Computed values

| formula | space group | case | theory | remark | result | experiment |
|---|---|---|---|---|---|---|
| ZrO2 | P42/nmc | - | RPBE | - | calculated VBM–CBM gap 4.1 eV | band gap = 5.8 eV (tetragonal) |
| HfS₈Sn₃ | C2/m | under biaxial strain of +1.5% in the (100) plane, other dimensions fixed | LDA | - | calculated smallest direct gap 0.599 eV | - |
| Co₃Fe₂Ni₆Pt | Pm | -2% isotropic strain within the (010) plane | PBEsol | - | N(E) within ~0.4 eV of E_F 1.078 states/eV per atom; spin polarisation near the Fermi level -48.70 %; maximum spin magnetic moment on a single atom 2.711 Bohr magnetons; mean biaxial stress (tension positive) -6.064 GPa | - |
| CoPtSi₂ | Pmn2₁ | - | PET-OMat-S (machine-learned potential) | - | volume per atom 14 Å3/atom | - |
| fluorite hafnium dioxide | - | - | RPBE | - | calculated VBM–CBM gap 4.0 eV | HfO2 (amorphous): band gap = 5.7 eV (electron energy loss spectroscopy) |
| AlGaInN₃ | P3m1 | - | PET-OMat-S (machine-learned potential) | - | volume per atom 13 Å3/atom | - |
| Co₂Cu₃ | R3̄m | -3% isotropic strain within the (0001) plane | PBEsol | - | volume per atom 11 Å3/atom | - |
| Ag₂AlBO₆Zr | R3m | - | MACE-MPA-0 (machine-learned potential) | - | volume per atom 13 Å3/atom | - |
| WMo3S8 | Pmm2 | - | PET-OMat-S+D3(BJ) (machine-learned potential) | without LO-TO splitting | ω_max(Γ) 461 cm^-1 | - |
| ordered Zr₀.₅Ti₁.₅VN₃ | Pmm2 | +0.8% isotropic strain within the (001) plane | PBEsol | - | N(E) within ~0.4 eV of E_F 0.587 states/eV per atom; energy difference ΔE with respect to the unstrained lattice 2.149 meV atom⁻¹; mean biaxial stress (tension positive) 4.568 GPa | - |
| S₂Se₂TiW | P3m1 | - | r2SCAN+rVV10 | - | volume per atom 20 Å3/atom | - |
| MoS₄Zr | P6̄m2 | under biaxial strain of -2.4% in the (0001) plane, other dimensions fixed | LDA | - | energy difference ΔE with respect to the unstrained lattice 17.93 meV atom⁻¹; mean biaxial stress (tension positive) -6.412 GPa | - |
| GaS₂SbTe | Imm2 | - | r2SCAN+D3(BJ) | doubtful: the gap is so narrow that the bands may be crossed or inverted | calculated smallest direct gap 0.103 eV | - |
| ordered Mg₀.₈Zn₀.₂O | I4/m | - | revTPSS | doubtful | directionally averaged hole effective mass (harmonic mean) 2.362 m_0 | - |
| rock-salt TiN | Fm-3m | -2% biaxial strain in the (110) plane | PBEsol | - | volume per atom 9 Å3/atom | unstrained TiN (Fm-3m): volume = 9.49 Å³/atom (diffraction) |
| Se₂Te₂TiW | P3m1 | - | rev-vdW-DF2 | - | N(E) within ~0.2 eV of E_F 0.362 states/eV per atom | - |
| AsO₃Pb | Fm3̄m | under an applied pressure of 2 GPa | PBEsol | - | a 7.879 Å; D_calc 8.967 g/cm³; mean NN distance 2.073 Å; shortest Pb–X distance (X in the first shell) 2.787 Å; longest center-to-vertex distance in the Pb coordination polyhedron 2.787 Å; (V − V_0)/V_0 -1.181 % | - |
| Ba₃SeTe₂ | P6̄m2 | - | rev-vdW-DF2 | without LO-TO splitting | ω_max(Γ) 141 cm^-1 | - |
| PbGe | F-43m | +0.75% biaxial strain in the (110) plane | PBE | - | D_calc 6.923 g/cm³; mean NN distance 2.790 Å; shortest Pb–X distance (X in the first shell) 2.790 Å; longest center-to-vertex distance in the Pb coordination polyhedron 2.797 Å; strain perpendicular to the (110) plane -0.465 % | - |
| SrPtGe3 | I4mm | - | r2SCAN | - | N(E) within ~0.2 eV of E_F 0.315 states/eV per atom | - |
| thortveitite-type indium pyrosilicate | - | under an applied pressure of 5 GPa | PBEsol | - | volume per atom 12 Å3/atom | In2Si2O7 (C2/m) at ambient pressure: volume = 11.89 Å³/atom (300 K, diffraction) |
| h-boron nitride | - | -1% isotropic strain within the (0001) plane | optB88-vdW | - | energy difference ΔE with respect to the unstrained lattice 6.357 meV atom⁻¹; mean biaxial stress (tension positive) -11.26 GPa | - |
| WC-type tungsten mononitride | - | - | LDA | - | frequency of the lowest Γ-point optical mode (negative values denote imaginary frequencies) 491.7 cm^-1 | - |
| GeSi3 | R3m | +1.5% biaxial strain in the (0001) plane | PBEsol | - | energy difference ΔE with respect to the unstrained lattice 5.718 meV atom⁻¹; mean biaxial stress (tension positive) 2.945 GPa | - |